DFT results

Q: What does WC give for NiRu (Pm3̄m)?
A: The density of states within about 0.2 eV of the Fermi energy is 1.159 states/eV per atom and the Fermi-surface average of vF is 4.200 10⁵ m/s.

Q: What does MACE-MPA-0+D3(BJ) (machine-learned potential) give for C₅H₃Cl₂HgI₂P (C2/c)?
A: The lowest zone-center optical phonon frequency (negative if imaginary) is 11.08 1/cm.

Q: What does DFT (PBEsol) give for moganite (SiO2) (C2/c)?
A: The cell volume per atom is 13.0 Å³ per atom.
Measurements on it find a volume of 12.67 Å³/atom (298 K, diffraction).

Q: What does DFT (PBEsol) give for sodium trichloride (R3̄m) (under uniaxial strain of +1% in the [11̄00] direction)?
A: The electron effective mass m* is 0.73 m0.